First-principles data

| Formula | Symmetry | Case | experiment | Functional | Mean atomic volume [Å3/atom] |
|---|---|---|---|---|---|
| L12 VIr3 | - | P = 6 GPa | VIr3 (Pm-3m) at ambient pressure: volume 13.85 Å³/atom (diffraction) | MS2 | 13.4 |
| 1T-HfSe2 | P-3m1 | -0.5% uniaxial strain along [0001] | - | rev-vdW-DF2 | 24.7 |
| WSe2O | P4/mmm | - | - | DFT-PBEsol | 22.8 |
| MoPt2 | Immm | ε_[100] = -0.5%, uniaxial | unstrained MoPt2 (Immm): volume 14.77 Å³/atom (diffraction) | DFT-r2SCAN | 15.1 |
| Al2CO | P-4m2 | -2% biaxial strain in the (001) plane | - | DFT-r2SCAN | 10.9 |
| Ru2AgGa4 | I4/mmm | - | - | DFT-HSE06 | 15.6 |
| IrAl2 | Immm | - | - | r²SCAN+SOC | 14.0 |
| ZnSe | R3m | +2% biaxial strain in the (0001) plane | unstrained ZnSe (F-43m): volume 22.55 Å³/atom (diffraction) | DFT-PBEsol | 23.0 |
| CrCo5 | Cmmm | - | - | PET-OMat-S (machine-learned potential) | 10.9 |
| Sc2O2Te | P-3m1 | - | - | DFT-PBEsol | 15.5 |
| LiScAuAl | F-43m | - | - | MS2 | 16.4 |
| RhSn2 | Fm-3m | +2% biaxial strain in the (001) plane | unstrained RhSn2 (I4/mcm): volume 19.37 Å³/atom (diffraction) | HISS | 21.1 |
| ordered In0.5Ga0.5Se | P3m1 | P = 1.5 GPa | - | PBEsol+D3(BJ) | 24.2 |
| Cs3SbTe3 | R3m | - | - | DFT-r2SCAN | 48.6 |
| ordered Ge0.75Si0.25 | P3m1 | - | - | GFN1-xTB (tight binding) | 23.7 |
| ordered Zn0.5Hg0.5Se0.5Te0.5 | Cm | - | - | SevenNet-l3i5 (machine-learned potential) | 30.1 |
| AgNi2Ga | P4/mmm | - | - | HISS | 12.8 |
| Pd2In3 | P-3m1 | ε_[0001] = -1.2%, uniaxial | - | optB88-vdW | 20.6 |
| Sb2Te2S | C2/m | - | - | HSE06+D3(BJ) | 27.5 |
| ordered InP0.2As0.8 | I-4m2 | - | - | rev-vdW-DF2 | 28.5 |
| LuTaS4 | C2/c | ε_[001] = +1.5%, uniaxial | - | DFT-HSE06 | 21.2 |
| Lu2AsBi | R-3m | +1.2% isotropic strain within the (0001) plane | - | DFT-HSE06 | 26.8 |
| RbBrF2 | P63/mmc | -1% isotropic strain within the (0001) plane | - | SevenNet-0 (machine-learned potential) | 27.7 |
| PbGe3Si2N8 | R-3m | - | - | MS0 | 10.2 |